crystal; space group; system; method; result; observed
Mg2GeCoO4; R3m, #160; -; GGA-PBE; formation energy -1.59 eV/atom; -
ordered W0.5Mo0.5Te2; -; nanosheet; optB86b-vdW; ionization energy 4.95 eV; -
HfO2; P4_2/nmc, #137; -; GGA-PBE; V/N 11.4 A^3/atom; HfO2 (P21/c): volume = 11.53 Å³/atom (diffraction)
Si3GeSn2; I-4m2; +6.75% shear strain between [001] and [110]; GFN1-xTB (tight binding); "strain energy 11.52 meV atom⁻¹; shearing stress (τ) 1.944 GPa"; -
ordered TiS1.25Se0.75; P3m1, #156; 15% unlike-species pairs, P3m1 ordering; PBE+D3(BJ); V/N 19.4 A^3/atom; -
Pb2HfTiO6; R3m; +1.5% biaxial strain in the (11-20) plane; GLLB-SC; hole conductivity effective mass (directional harmonic mean) 0.743 m0; -
CaB2SnO6; R-3; -; GGA-PBE; static k value 9.2; -
L12 NbCo3; Pm-3m, #221; -; PET-OMat-S (machine-learned potential); V/N 12.1 A^3/atom; -